* Li4ScNbN4 (P2/m): PET-OMat-S (machine-learned potential) ΔHf -1.03 eV per atom
* ordered Al2Sn0.5Si0.5O5 (Amm2): SevenNet-0 (machine-learned potential) ΔHf -2.66 eV per atom
* wurtzite HgTe: SevenNet-l3i5 (machine-learned potential) ΔHf -0.17 eV per atom; vs experiment: HgTe (F-43m): formation enthalpy = -7.6 kcal/mol, or -0.165 eV/atom (298 K)
* Hf2TiS3Se3 (Cm): rev-vdW-DF2 ΔHf -1.46 eV per atom
* Pd2Pt2Cd8MgZn3 (Fmm2): PET-OMAD-S (machine-learned potential) ΔHf -0.24 eV per atom
* MoSTe (P-3m1): vdW-DF-cx (remark: doubtful: it includes the strain energy of another functional's geometry) ΔHf -0.59 eV per atom
* Sc5AlN6 (P31m): DFT-PBE ΔHf -1.68 eV per atom
* W3Ti2SiC6 (P-62m): DFT-PBEsol ΔHf -0.12 eV per atom
* beta-Si3N4: DFT-r2SCAN (remark: doubtful: it includes the strain energy of another functional's geometry) ΔHf -1.33 eV per atom; vs experiment: formation enthalpy = -828 kJ/mol (powder, 298.15 K, fluorine combustion calorimetry)
* 2H-MoTe2 (P63/mmc): SevenNet-l3i5 (machine-learned potential) (remark: doubtful: it includes the strain energy of another functional's geometry) ΔHf -0.30 eV per atom; vs experiment: MoTe2 (P21/m): formation enthalpy = -84 kJ/mol (powder, 298.15 K, quoted from O'Hare and Hope)
* Ba5Si3 (P4/ncc): DFT-r2SCAN ΔHf -0.46 eV per atom; vs experiment: formation enthalpy = -339 kJ/mol (give or take 0.054, by Knudsen effusion)
* K2Te (Fm-3m): DFT-PBEsol (remark: doubtful: it includes the strain energy of another functional's geometry) ΔHf -1.00 eV per atom
* InGa2Al3As6 (Cm): PET-OMAD-S (machine-learned potential) ΔHf -0.34 eV per atom
* Li2CdSiO4 (C2221): MACE-MPA-0+D3(BJ) (machine-learned potential) ΔHf -2.35 eV per atom
* Ti2HfSnS8 (C222): optB88-vdW (remark: doubtful: it includes the strain energy of another functional's geometry) ΔHf -1.13 eV per atom
* In5GaBAlP8 (Pm): PET-OMAD-S (machine-learned potential) ΔHf -0.17 eV per atom
* MgZnSiO4 (Imma): DFT-r2SCAN ΔHf -2.64 eV per atom
* Ca2Mg2OF6 (Pmmn): BLYP (remark: doubtful: it includes the strain energy of another functional's geometry) ΔHf -3.62 eV per atom
* Fe2SeS, sheet: DFT-r2SCAN (remark: doubtful) ΔHf -0.17 eV per atom
* TiGeO4 (I41/a): DFT-r2SCAN (remark: doubtful: it includes the strain energy of another functional's geometry) ΔHf -2.47 eV per atom
* FeCoNi (Imm2): DFT-PBE (remark: doubtful: it includes the strain energy of another functional's geometry) ΔHf 0.01 eV per atom
* ordered Cd0.75Hg0.25Se (P-43m): WC ΔHf -0.48 eV per atom
* ordered CdS0.2Se0.8 (Imm2): PET-OMat-S (machine-learned potential) ΔHf -0.63 eV per atom
* Ta2Nb3VN6 (P3): DFT (LDA) ΔHf -1.51 eV per atom